{"compound": "Ta2Co", "space_group": "I4/mcm, No. 140", "method": "r2SCAN meta-GGA", "lattice constant a [Å]": 6.085, "lattice constant c [Å]": 4.967, "density [g/cm³]": 15.20, "mean distance to the nearest neighbour [Å]": 2.560, "shortest distance from Co to its first shell of neighbours [Å]": 2.484, "longest distance from Co to its first shell of neighbours [Å]": 2.598, "experiment": "a = 6.116, c = 4.969 Å (diffraction)"}
{"compound": "Ba2LaRuO6", "space_group": "R-3, No. 148", "method": "HSE06 hybrid DFT", "lattice constant a [Å]": 6.060, "lattice constant c [Å]": 14.64, "density [g/cm³]": 6.534, "mean distance to the nearest neighbour [Å]": 2.154}
{"compound": "Hf2InTe4", "space_group": "P2/m", "method": "r2SCAN meta-GGA", "lattice constant a [Å]": 6.936, "lattice constant b [Å]": 3.995, "lattice constant c [Å]": 8.559, "density [g/cm³]": 6.878, "mean distance to the nearest neighbour [Å]": 2.963, "β of the conventional cell [°]": 91.21}
{"compound": "La2Cu2Au3", "space_group": "C2/m, No. 12", "system": "under 1 GPa", "method": "r2SCAN meta-GGA", "lattice constant a [Å]": 10.15, "lattice constant b [Å]": 4.167, "lattice constant c [Å]": 7.315, "density [g/cm³]": 11.43, "mean distance to the nearest neighbour [Å]": 2.784, "shortest distance from Cu to its first shell of neighbours [Å]": 2.712}